Calculations on LuCoC2 (Amm2) with PBEsol yield a cell length a of 3.395 Å, a lattice parameter b of 4.443 Å and a lattice constant c of 5.860 Å. In the lab, it shows a = 3.421, b = 4.488, c = 5.989 Å (295 K, powder X-ray diffraction, on the paper's own axes).
Calculations on monoclinic TaCl5 (C2/m) with vdW-DF2 yield a cell length a of 18.698 Å, a lattice parameter b of 18.294 Å, a lattice constant c of 5.968 Å and a β of 90.55 deg.
With optB88-vdW, we obtain for orthorhombic CsGdCdSe3 (Cmcm) a cell length a of 4.312 Å, a lattice parameter b of 15.841 Å and a lattice constant c of 11.209 Å. Measurements on it find a = 4.278, b = 15.832, c = 11.155 Å (153 K, diffraction, on the paper's own axes).
Calculations on CdCl2-type NiCl2 with vdW-DF3-opt2 yield a cell length a of 3.448 Å and a lattice constant c of 16.809 Å. As measured, it has a = 3.48 Å.
Calculations on D03 Fe3Ga (Fm-3m) with r²SCAN+D4 yield a cell length a of 5.775 Å. In the lab, it shows a = 5.812 Å.
With BEEF-vdW, we obtain for tetragonal DyVO4 (I41/amd) a cell length a of 7.220 Å and a lattice constant c of 6.343 Å. As measured, it has a = 7.145, c = 6.31 Å (zircon type).
With r²SCAN+rVV10, we obtain for triclinic Fe2B2O5 (P-1) a cell length a of 3.218 Å, a lattice parameter b of 6.126 Å, a lattice constant c of 9.289 Å, a unit-cell parameter α of 104.11 deg, a β of 89.96 deg and a unit cell angle ∠(a, b) of 91.74 deg. In experiments on Fe2B2O5 (P-1), a = 3.231, b = 6.157, c = 9.355 Å (single crystal, single-crystal diffraction, on the paper's own axes).
Calculations on argyrodite-type Ag7AsS6 with PBEsol yield a cell length a of 10.343 Å. Experimentally, it has a = 10.475 Å (diffraction).
With r²SCAN+D3, we obtain for cubic CaTiO3 (Pm-3m) a cell length a of 3.840 Å. Experimentally, it has a = 3.897 Å (cubic perovskite, high-temperature phase, above about 1400 C).
With BEEF-vdW, we obtain for orthorhombic Sr4V2O4(Se2O5)(SeO3)4 (Fdd2) a cell length a of 12.380 Å, a lattice parameter b of 26.099 Å and a lattice constant c of 13.348 Å. As measured, Sr4V2O4(Se2O5)(SeO3)4 (Fdd2) has a = 12.158, b = 25.161 Å (single crystal, 296 K, single-crystal X-ray diffraction, on the paper's own axes).
Calculations on ZrSiS (P4/nmm) with OFR2 yield a cell length a of 3.542 Å and a lattice constant c of 8.066 Å. Measurements on ZrSiS (P4/nmm) find a = 3.544, c = 8.055 Å (tetragonal layered, powder XRD).
Calculations on orthorhombic BiMg2VO6 (Pnma) with B3LYP yield a cell length a of 12.498 Å, a lattice parameter b of 5.485 Å and a lattice constant c of 7.951 Å.